Computed values

monoclinic MoMn₃As₃ (P2/m) was studied in r2SCAN+rVV10, where its volume equals 16.5 Å³/atom.
In experiments on InAs (F-43m), the volume is 27.79 Å³/atom (diffraction). Within r2SCAN+rVV10, zinc-blende indium(III) arsenide (F4̄3m) is found to have a volume of 28.1 Å³/atom.
Within DFT-r2SCAN, tetragonal Mn₂IrAl (P4/mmm) is found to have a volume of 13.9 Å³/atom.
Within DFT-r2SCAN, Ca4HfAs4 (C2/m) is found to have a volume of 25.7 Å³/atom.
orthorhombic ZnWO₃ (Fddd) was studied in r2SCAN+U, where its volume equals 11.7 Å³/atom.
orthorhombic Zn₂AuSbO₆ (I2₁2₁2₁) was studied in r2SCAN+rVV10, where its volume equals 11.8 Å³/atom.
rhombohedral Ni₄Sn₇As₆ (R3̄) was studied in DFT-r2SCAN, where its volume equals 20.0 Å³/atom.
AgTeOF5 (C2/c) was studied in DFT-r2SCAN, where its volume equals 15.3 Å³/atom.
cubic La₁₂Fe₆Sn (Im3̄) was studied in DFT-PBEsol, where its volume equals 26.1 Å³/atom.
Within DFT-r2SCAN, monoclinic In₄B (P2/m) is found to have a volume of 23.0 Å³/atom.
Bi2CoSnO6 (P21/c) was studied in HSE06+D3, where its volume equals 12.9 Å³/atom.
trigonal NbVS₃ (P3̄) was studied in r2SCAN+rVV10, where its volume equals 17.3 Å³/atom.
Within DFT-r2SCAN, monoclinic Sr₂CoO₄ (P2₁/c) is found to have a volume of 14.9 Å³/atom.
Y2Mn2Te5 (P63/mmc) was studied in r2SCAN+rVV10, where its volume equals 32.7 Å³/atom.
Within rev-vdW-DF2, Ge2SeS (Pm) is found to have a volume of 22.0 Å³/atom.
Within DFT-r2SCAN, orthorhombic CuMnOSe (Pmmn) is found to have a volume of 15.0 Å³/atom.
V2AuGe (P4/mmm) was studied in DFT-r2SCAN, where its volume equals 15.2 Å³/atom.
rhombohedral Ni₂C (R3̄m) was studied in DFT-r2SCAN, where its volume equals 9.3 Å³/atom.
Within DFT-r2SCAN, BaSnSb2S6 (Cc) is found to have a volume of 29.9 Å³/atom.
Within r2SCAN+U, Ni2ScNbO6 (P-1) is found to have a volume of 10.8 Å³/atom.
Within DFT-r2SCAN, rhombohedral Al₄Si₃ (R3̄m) is found to have a volume of 21.1 Å³/atom.
orthorhombic CoZnGa (Pmmm) was studied in DFT-r2SCAN, where its volume equals 14.7 Å³/atom.
orthorhombic BaTi₂O₄ (Pnma) was studied in r2SCAN+U, where its volume equals 12.7 Å³/atom.
Within DFT-r2SCAN, cubic BaLaTiNbO₆ (P4̄3m) is found to have a volume of 13.1 Å³/atom.
Within DFT-PBEsol, rhombohedral TiMo₆S₈ (R3̄) is found to have a volume of 16.6 Å³/atom.
triclinic Cu₄SnTe₄ (P1̄) was studied in r2SCAN+rVV10, where its volume equals 24.5 Å³/atom.
Within r2SCAN+rVV10, triclinic Ta₂SbO₇ (P1) is found to have a volume of 12.2 Å³/atom.
orthorhombic Ti₂SnO₅ (Pnma) was studied in r2SCAN+rVV10, where its volume equals 11.6 Å³/atom.
Within r2SCAN+rVV10, orthorhombic Cu(OH)Br (Pbca) is found to have a volume of 14.0 Å³/atom.
trigonal ScIn₃O₃ (P3̄1m) was studied in DFT-r2SCAN, where its volume equals 17.6 Å³/atom.
Within DFT-r2SCAN, orthorhombic Y₃Ni₆N (Pmn2₁) is found to have a volume of 15.3 Å³/atom.
Within DFT-r2SCAN, rhombohedral Ti₃VN₄ (R3̄m) is found to have a volume of 9.4 Å³/atom.